{"compound": "ordered Hf0.75Ti0.25C (1 1 0) surface", "space_group": "P4/mmm", "system": "slab thickness = 4.5 Å", "method": "GGA-PBEsol", "remark": "doubtful", "work function [eV]": 3.36}
{"compound": "MnBe3 (1 1 1) surface", "space_group": "Pm-3m", "system": "slab thickness = 11.2 Å", "method": "r²SCAN", "density of states within about 0.2 eV of the Fermi level [states/eV per atom]": 0.379, "spin polarisation near the Fermi level [%]": -5.82, "largest spin moment on one atom [μB]": 2.143}
{"compound": "ordered In0.5Al0.5N", "space_group": "R3m", "method": "PET-MAD-S 1.6 (machine-learned potential)", "volume [Å³/atom]": 12.9}
{"compound": "Sn3TiS7Se", "system": "Sb incorporated on the Sn sublattice (next to 5 S and 1 Se) in a sheet, 16.7% Sb-doped", "method": "GGA-PBE", "height between the outermost atoms [Å]": 3.110, "mean distance from the doped site to its 6 nearest neighbours [Å]": 2.606, "change in area per atom [%]": 0.162}
{"compound": "orthorhombic NiSi (0 0 1) surface", "space_group": "Pnma", "system": "slab thickness = 5.5 Å", "method": "LDA", "density of states within about 0.2 eV of the Fermi level [states/eV per atom]": 0.573}
{"compound": "PbSiC2 (11-20) surface", "space_group": "P3m1", "system": "slab thickness = 5.1 Å", "method": "PBE+D3(BJ)", "remark": "doubtful", "work function [eV]": 4.78}
{"compound": "Zn5MgO6", "space_group": "P3m1", "system": "neutral vacancy on the O sublattice (site 4 of 6), 36-atom supercell, referenced to the pure elements", "method": "PBE+D3(BJ)", "remark": "doubtful: it includes the strain energy of another functional's geometry", "defect formation energy [eV]": 4.57}
{"compound": "AlBP2", "space_group": "C2/m", "system": "Ge substituting for P (next to 1 Al, 2 B and 1 P), 1 in 24", "method": "rVV10", "density of states within about 0.4 eV of the Fermi level [states/eV per atom]": 0.081}
{"compound": "Mo2WTa2", "space_group": "Fmmm", "method": "GGA-PBE", "density of states within about 0.2 eV of the Fermi level [states/eV per atom]": 0.538}
{"compound": "Ga3AsSb2", "space_group": "I-4m2", "system": "neutral vacancy on the As sublattice, 30-atom supercell, referenced to the pure elements", "method": "PET-OMat-S (machine-learned potential)", "defect formation energy [eV]": 2.90}
{"compound": "ordered AlP0.75Sb0.25 (11-20) surface", "space_group": "R3m", "system": "slab thickness = 6.0 Å", "method": "r²SCAN", "ionization energy [eV]": 5.26}
{"compound": "ferruccite (NaBF4)", "system": "(0 0 1) surface plane, slab thickness = 3.5 Å", "method": "HSE06@PBE", "electron affinity [eV]": 1.32}
{"compound": "Ti2HfN3 (10-10) surface", "space_group": "P-3m1", "system": "slab thickness = 5.3 Å", "method": "GGA-PBEsol", "surface energy [J/m2]": 2.98}
{"compound": "SnHfGe2O8", "space_group": "P2", "method": "SevenNet-l3i5 (machine-learned potential)", "transverse speed of sound in a polycrystal [km/s]": 3.496, "elastic Debye temperature [K]": 523.0}
{"compound": "Ga2NAs (11-20) surface", "space_group": "P3m1", "system": "slab thickness = 9.0 Å", "method": "LDA", "electron affinity [eV]": 4.61}
{"compound": "δ-SnAu (11-20) surface", "system": "slab thickness = 8.7 Å", "method": "PW91", "remark": "doubtful: it includes the strain energy of another functional's geometry", "surface energy [J/m2]": 0.57}
{"compound": "rock salt ZrN (1 1 0) surface", "space_group": "Fm-3m", "system": "slab thickness = 8.1 Å", "method": "GGA-PBE", "mean distance to the nearest neighbour [Å]": 2.193, "distance between the film's outermost nuclei [Å]": 6.318, "shortest distance between two atoms [Å]": 2.166}
{"compound": "SnGeSi2O8", "space_group": "C2", "method": "GGA-PBE", "mean electron mass [m_e]": 0.64}
{"compound": "ordered Sn0.75Ge0.25", "space_group": "C2/c", "method": "MACE-MPA-0 (machine-learned potential)", "energy of formation [eV/atom]": 0.09}
{"compound": "AlWMo2", "space_group": "Imm2", "method": "r²SCAN", "density of states within about 0.4 eV of the Fermi level [states/eV per atom]": 0.650, "energy of mixing from Mo3Al and W3Al in the Immm structure [meV/atom]": -7.525}
{"compound": "FeTiSb", "system": "slab model of the (110) surface, film thickness ~8 Å", "method": "PW91", "density of states within about 0.2 eV of the Fermi level [states/eV per atom]": 0.785, "spin polarisation near the Fermi level [%]": -32.84, "largest spin moment on one atom [μB]": 1.651}
{"compound": "Cs3HF2 (0 0 1) surface", "space_group": "Immm", "system": "slab thickness = 19.2 Å", "method": "HSE06@PBE", "computed band gap [eV]": 3.00}
{"compound": "NbOCl3", "space_group": "P-421m", "system": "N incorporated on the O sublattice, 12.5% N-doped", "method": "rev-vdW-DF2", "net spin moment of the cell [μB]": 0.999, "largest spin moment on one atom [μB]": 0.434}
{"compound": "MoNbTe4", "space_group": "P-6m2", "system": "neutral native Te interstitial, 24-atom host supercell", "method": "rVV10", "largest shift of a host atom [Å]": 0.418}
{"compound": "ZrGe2Si3O12", "space_group": "P1", "method": "r2SCAN+D3(BJ)-ATM", "remark": "doubtful: it includes the strain energy of another functional's geometry", "energy of formation [eV/atom]": -2.67}
{"compound": "Pb3CdTe4", "space_group": "R-3m", "system": "Sb substituting for Cd, 1 in 4", "method": "r²SCAN", "substitution energy [eV]": 1.30}
{"compound": "D022 TaPd3", "space_group": "I4/mmm", "method": "GGA-PBE", "energy of formation [eV/atom]": -0.48, "measured": "formation enthalpy -144.4 kJ/mol (direct synthesis calorimetry at 1473 K)"}
{"compound": "Pb2K3CsO6", "space_group": "Pm", "method": "LDA", "remark": "doubtful: it includes the strain energy of another functional's geometry", "energy of mixing from Cs2PbO3 and K2PbO3 in the Cmcm structure [meV/atom]": -2.268}
{"compound": "V2MgO6 (0 1 0) surface", "space_group": "C2/m", "system": "slab thickness = 5.2 Å", "method": "r²SCAN", "computed smallest direct gap [eV]": 2.927}
{"compound": "Cd2AgCCl", "space_group": "Pm", "system": "Ni incorporated on the Ag sublattice, 1 out of 6", "method": "r²SCAN", "lattice constant a [Å]": 4.298, "lattice constant b [Å]": 4.617, "lattice constant c [Å]": 4.610, "mean distance from the doped site to its 2 nearest neighbours [Å]": 1.909, "change in volume per atom [%]": -1.308}
{"compound": "α-SnO", "space_group": "P4/nmm", "method": "r2SCAN+rVV10", "volume [Å³/atom]": 17.1, "measured": "volume 17.48 Å³/atom (diffraction)"}
{"compound": "CrZrN2", "space_group": "P4/mmm", "system": "(110) surface, 8.8 Å film", "method": "GGA-PBE", "density of states within about 0.2 eV of the Fermi level [states/eV per atom]": 0.331, "spin polarisation near the Fermi level [%]": 31.99, "largest spin moment on one atom [μB]": 2.799}